{"formula": "D019 Fe3Sn", "case": "ε_[1-100] = -0.5%, uniaxial", "xc": "DFT-PBEsol", "mean atomic volume [Å³ per atom]": 13.2, "measured": "unstrained Fe3Sn (P63/mmc): volume = 13.98 Å³/atom (diffraction)"}
{"formula": "ordered Cu5Sn0.5Ge0.5", "sg": "C2/m", "case": "under 3 GPa pressure", "xc": "PET-OMat-S (machine-learned potential)", "mean atomic volume [Å³ per atom]": 12.7}
{"formula": "Ag2 Au1 Ba1 Pt1", "sg": "I4mm", "xc": "MACE-MPA-0 (machine-learned potential)", "mean atomic volume [Å³ per atom]": 24.3}
{"formula": "Ag2 Al1 As1 S4", "sg": "P1", "xc": "DFT-PBEsol", "mean atomic volume [Å³ per atom]": 20.9}
{"formula": "Hf1 Sn2", "sg": "I4/mcm", "xc": "DFT-PBEsol", "mean atomic volume [Å³ per atom]": 24.5}
{"formula": "Ca1 In4 O8 Sr1", "sg": "F-43m", "xc": "DFT-PBEsol", "mean atomic volume [Å³ per atom]": 14.7}
{"formula": "Ag4 In3 Sb4 Sn1", "sg": "Pm", "xc": "DFT (r2SCAN)", "mean atomic volume [Å³ per atom]": 24.0}
{"formula": "Ba2 La1 O6 Ru1", "sg": "R-3", "case": "+0.75% isotropic strain within the (0001) plane", "xc": "HISS", "remark": "not the ground state", "mean atomic volume [Å³ per atom]": 15.5, "measured": "unstrained Ba2 La1 O6 Ru1 (P-1): volume = 15.59 Å³/atom (diffraction)"}
{"formula": "ordered Ba0.8Ca0.2Te", "sg": "I4/mmm", "xc": "vdW-DF2", "mean atomic volume [Å³ per atom]": 44.7}
{"formula": "Ta2MoCo", "sg": "P4/mmm", "xc": "DFT-PBEsol", "mean atomic volume [Å³ per atom]": 15.1}
{"formula": "As1 Be1 K2 P1 Rb2", "sg": "R3m", "case": "ε_[11-20] = -3%, uniaxial", "xc": "PET-OMat-S (machine-learned potential)", "mean atomic volume [Å³ per atom]": 35.7}
{"formula": "ZrNi4Ag", "sg": "F-43m", "case": "-1.2% biaxial strain in the (001) plane", "xc": "DFT (LDA)", "mean atomic volume [Å³ per atom]": 12.2}
{"formula": "Co1 Nb1 Pt1 Si2", "sg": "I-4m2", "xc": "hybrid DFT (HSE06)", "mean atomic volume [Å³ per atom]": 13.8}
{"formula": "Ga1 N1", "sg": "R3m", "xc": "DFT (r2SCAN)", "mean atomic volume [Å³ per atom]": 11.4, "measured": "Ga1 N1 (P63mc): volume = 11.52 Å³/atom (diffraction)"}
{"formula": "anatase-type ZrO2", "case": "under 8 GPa pressure", "xc": "DFT (r2SCAN)", "mean atomic volume [Å³ per atom]": 13.8, "measured": "ZrO2 (P21/c) at ambient pressure: volume = 11.74 Å³/atom (diffraction)"}
{"formula": "LiYAuAl", "sg": "F-43m", "xc": "DFT-PBEsol", "mean atomic volume [Å³ per atom]": 18.0}
{"formula": "Pb1 Se2 Sr1", "sg": "P4/mmm", "xc": "DFT-PBEsol", "mean atomic volume [Å³ per atom]": 29.0}
{"formula": "ordered InAs0.5Sb0.5", "sg": "Cm", "xc": "SevenNet-l3i5 (machine-learned potential)", "mean atomic volume [Å³ per atom]": 33.0}
{"formula": "AlInTe2", "sg": "P4/mmm", "xc": "DFT-PBEsol", "mean atomic volume [Å³ per atom]": 26.8}
{"formula": "SbNS", "sg": "P21/c", "xc": "rVV10", "mean atomic volume [Å³ per atom]": 31.1}
{"formula": "Au1 Ga5 Zr3", "sg": "P-62m", "xc": "PET-OMat-S (machine-learned potential)", "mean atomic volume [Å³ per atom]": 18.3}
{"formula": "Al2PSb", "sg": "P3m1", "case": "at 2 GPa", "xc": "DFT (r2SCAN)", "mean atomic volume [Å³ per atom]": 24.1}
{"formula": "As1 Au2 P1 S8", "sg": "C2", "xc": "DFT (LDA)", "mean atomic volume [Å³ per atom]": 21.6}
{"formula": "R-Nb2O5", "xc": "rev-vdW-DF2", "mean atomic volume [Å³ per atom]": 14.2, "measured": "volume = 14.64 Å³/atom (diffraction)"}